First-principles data

crystal; space group; system; experiment; theory; remark; result
TiAgAl2; P4/mmm; (110) surface, 10.2 Å film; -; PBEsol; -; D(E) averaged from about 0.2 eV below to about 0.2 eV above EF 0.652 states/eV per atom
AlIn₂PAs₂; No. 8; (010) slab, d_slab = 8.3 Å; -; HSE06; -; E_vac − E_VBM 5.62 eV
MnCo2ZnF8; Pm; -; -; SevenNet-0 (machine-learned potential); -; compression modulus 84 GPa
LaAgF4; R-3m; (11-20) surface, 6.2 Å film; -; HSE06@PBE; -; calculated bandgap 4.71 eV
ordered Hf₀.₄Zr₀.₆N; No. 12; -; -; PBE; -; "lattice parameter a 10.76 Å; cell length b 3.224 Å; cell length c 7.925 Å; lattice angle β of the conventional cell 119.6 degrees"
argutite (GeO₂); -; neutral vacant Ge site (Va_Ge), supercell of 24 atoms; -; LDA; -; "mean outward NN displacement Δr around the defect 0.067 Å; max. displacement of host atoms 0.089 Å"
cubic TiSrO₃; No. 221; neutral vacant Sr site (Va_Sr), supercell of 35 atoms; -; PBEsol; doubtful; total magnetic moment per cell 1.959 μ_B
ordered CuGa₀.₅Al₀.₅O₂; No. 58; -; -; PBE+D3(BJ); doubtful: it includes the strain energy of another functional's geometry; E_form -1.68 eV atom⁻¹
MnTiAsSb; P3m1; -; -; PBEsol; -; "D(E) averaged from about 0.2 eV below to about 0.2 eV above EF 0.686 states/eV per atom; ⟨vF⟩ 3.202 10⁵ m/s; spin polarization ratio near the Fermi energy 9.89 %; maximum site-projected spin moment 3.114 μ_B"
ordered Zr₀.₅Ti₀.₅O₂; No. 119; (100) slab, d_slab = 5.9 Å; -; PBE; -; "mean nearest-neighbour (NN) spacing 1.906 Å; separation of the film's two opposite outermost atomic planes 4.840 Å; minimum nearest-neighbour distance 1.758 Å"
body-centered tetragonal In; -; -; a = 3.253, c = 4.946 Å (tetragonal); PBEsol; doubtful: the k-mesh, or the interpolation on it, may be too coarse; "lattice parameter a 3.451 Å; cell length c 4.284 Å; mean nearest-neighbour (NN) spacing 3.247 Å"
BiSb₃Te₆; No. 8; sheet, layer count 1; -; PBE+D3(BJ); -; CBM depth below vacuum 4.20 eV
Al₃InC₃; No. 187; N at the C position (N_C) (4-fold site), 8.33% N doping; -; PBEsol; -; D(E) averaged from about 0.4 eV below to about 0.4 eV above EF 0.226 states/eV per atom
Bi₂O₂Se; No. 139; -; -; HSE06@PBE; -; calculated Eg^dir 2.056 eV
Ga₂BAs₃; No. 156; (11-20) slab, d_slab = 3.9 Å; -; HSE06; -; calculated bandgap 2.40 eV
ordered Ga₀.₈Al₀.₂As; No. 160; neutral vacant Ga site (Va_Ga) (site 1 of 4), 40-atom supercell, elemental reference states; -; PBEsol; doubtful; formation energy 3.18 eV
diamond cubic Si; Fd-3m; -; volume = 20.02 Å³/atom (300 K, diffraction); PET-OMat-S (machine-learned potential); -; atomic volume 20.4 A^3/atom
ordered Mg₀.₅Zn₀.₅O; No. 166; neutral vacant Mg site (Va_Mg), -1.6% biaxial strain in the (0001) plane (cubic {111}), 28-atom supercell; -; PBE; -; "mean outward NN displacement Δr around the defect 0.179 Å; max. displacement of host atoms 0.183 Å"
beta-AlLi₅O₄; -; (010) slab, d_slab = 6.4 Å; -; TPSS; -; E_vac − E_VBM 4.73 eV
CdSe; -; (10-10) film, about 15 Å thick, with Te for the outermost Se; -; PBEsol; -; "mean nearest-neighbour (NN) spacing 2.640 Å; separation of the outermost nuclei along the surface normal 13.55 Å; nearest-neighbour separation between a substitutional atom and the host film 2.689 Å"
VTiO₄; No. 113; neutral vacant vanadium site (Va_V), 24-atom supercell, elemental reference states; -; PBEsol; -; formation energy 6.95 eV
Sn₂TiS₄Se₂; No. 12; sheet, layer count 1; -; LDA; -; D(E) averaged from about 0.2 eV below to about 0.2 eV above EF 0.186 states/eV per atom
HfS2; P63/mmc; sheet, 4 layers; -; PBE+D3(BJ); -; E_vac − E_VBM 6.27 eV
SnHf₂S₆; No. 12; sheet, layer count 2; -; LDA; -; electron effective mass 0.44 m_0